Ag2O4P (Fddd) by r2SCAN meta-GGA → volume 12.8 A^3/atom
C6H4CdN6O8Pb2 (C2/c) by r²SCAN+rVV10 → volume 10.6 A^3/atom [expt.: volume = 10.92 Å³/atom (293 K, diffraction)]
Br2CsRb (P4/mmm) by r²SCAN+rVV10 → volume 44.0 A^3/atom
MgPd2Y (P4/mmm) by r2SCAN meta-GGA → volume 18.7 A^3/atom